DFT results

Within r2SCAN+rVV10, Na2NiOsO6 [P21/c] is found to have a density of 6.19 g/cm3, an energy relative to competing phases of -1 meV atom⁻¹ and a cohesive energy of the solid of 4.69 eV atom⁻¹.

BCl3 [P63/m] was studied in r2SCAN+rVV10, where its cell volume per atom equals 24.8 Å^3/atom. Measurements on it find a volume of 26.21 Å³/atom (diffraction).

FeO6SbSr2 [C2/m] was studied in HSE, where its calculated minimum direct energy gap equals 3.55 eV and its density equals 6.01 g/cm3.

F6PbSr2 [P-3m1] was studied in HSE, where its calculated minimum direct energy gap equals 6.44 eV.

Within GGA-PBE, S4SiTl4 [I-4] is found to have a density of 6.14 g/cm3, an energy relative to competing phases of 23 meV atom⁻¹ and a cohesive energy of the solid of 3.28 eV atom⁻¹. Measurements on S4SiTl4 (monoclinic) find a density of 6.59 g/cm³ (calculated from lattice parameters, X-ray).

Within GGA-PBE, AsNNb2 [P63/mmc] is found to have a formation enthalpy of -0.75 eV atom⁻¹.

Within r2SCAN+U, HNiO4Os [P21] is found to have a formation enthalpy of -1.22 eV atom⁻¹.

CsNa3P2Rb2 [P3m1] (gap: HSE06, wavelength: 589, thickness: 500) was studied in an independent-particle absorption spectrum (r2SCAN, shifted to HSE06's gap), where its calculated offset of the absorption edge above E_g equals 0.17 eV, its n at 589 nm equals 2.58 and its 589 nm birefringence equals 0.143.

BiVO3 [P21/c] was studied in r2SCAN+U, where its max. AM spin splitting equals 0.18 eV, its average AM spin splitting equals 0.044 eV and its altermagnetic (AM) stabilisation energy ΔE = min(E_non-AM) − min(E_AM) equals 0.0 meV per magnetic atom.

BaFe2S4 [I422] was studied in r2SCAN linear response, where its spin-wave bandwidth (linear response) equals 225 meV, its paramagnetic Curie temperature θ_p from linear-response theory equals -2042 K and its spin-wave speed c from linear-response exchange parameters equals 100.9 km s⁻¹.

Within r²SCAN, B2Fe2Sc [I4/mmm] (remark: the magnetic order is undecided) is found to have a maximum local magnetic moment of 1.91 Bohr magnetons, a μ_0M of 0.77 T, a modulus of the electron spin polarization P(E_F) of 32 % and a lowest energy among non-FM spin configurations, referenced to FM of 3 meV per magnetic atom.

Cl4CrLi2 [C2/m] was studied in r2SCAN+U, where its magnetization M equals 0.00 μB per atom.